{"formula": "Rh₄CoSi₂ (rhodium cobalt silicide)", "sg": "R-3m, rhombohedral", "case": "up-up-down spin configuration", "xc": "HLE17", "calculated bandgap energy [eV]": 0.00}
{"formula": "Cu₂CdSiS₄", "sg": "C2, monoclinic", "experiment": "Cu2CdSiS4 (Pmn21): optical gap = 2.52 eV (at an unstated temperature, by diffuse reflectance spectroscopy)", "xc": "evGW@r2SCAN", "calculated bandgap energy [eV]": 2.28}
{"formula": "CdSnS (cadmium tin sulfide)", "sg": "P3m1, trigonal", "case": "+2.4% (0001) biaxial strain", "xc": "PBEsol+D3(BJ)", "calculated bandgap energy [eV]": 0.00}
{"formula": "lead sulfide", "sg": "Amm2, orthorhombic", "experiment": "PbS (cubic, Fm-3m): band gap = 0.41 eV (298 K)", "xc": "sX-LDA", "calculated bandgap energy [eV]": 0.30}
{"formula": "bromide of Millon's base (Hg₂NBr)", "xc": "TASK", "calculated bandgap energy [eV]": 1.87}
{"formula": "Li2Ga2O3Te", "sg": "C2", "xc": "HSE06 hybrid DFT", "calculated bandgap energy [eV]": 2.95}
{"formula": "LaSH", "sg": "P-6m2, hexagonal", "case": "using the YSH cell parameters", "xc": "PBEsol+SOC", "calculated bandgap energy [eV]": 1.55}
{"formula": "C₁₆H₆S₆", "sg": "C2/c, monoclinic", "case": "pressurized to 1 GPa", "xc": "rVV10", "calculated bandgap energy [eV]": 1.26}
{"formula": "Cs₂CuBrCl₆", "sg": "I4/mmm, tetragonal", "case": "+1.5% [001]/[100] shear strain", "xc": "CAM-B3LYP", "calculated bandgap energy [eV]": 4.17}
{"formula": "C₁₄H₁₄N₄O₆", "sg": "P-1, triclinic", "case": "pressurized to 6 GPa", "xc": "TASK", "calculated bandgap energy [eV]": 2.47}
{"formula": "MgSc₂GeN₄", "sg": "I-42m, tetragonal", "xc": "DD-PBE0", "calculated bandgap energy [eV]": 4.01}
{"formula": "Hf2TiVO8", "sg": "Pmm2", "case": "at 4.5 GPa", "xc": "LDA+U", "calculated bandgap energy [eV]": 0.78}
{"formula": "Sn3Ge5Se8", "sg": "P1", "xc": "rev-vdW-DF2", "calculated bandgap energy [eV]": 0.60}
{"formula": "Ti-Cu-Pd-Zn compound Ti₈CuPdZn₂", "sg": "I4/mmm, tetragonal", "xc": "HSE06 hybrid DFT", "calculated bandgap energy [eV]": 0.00}
{"formula": "Pb₃Hg₃S₂Se₄", "sg": "Cm, monoclinic", "xc": "r2SCANh", "calculated bandgap energy [eV]": 1.04}
{"formula": "TiSe3", "sg": "Cmcm", "case": "+1.2% biaxial strain in the (010) plane", "xc": "HSE06+D3(BJ)", "calculated bandgap energy [eV]": 0.45}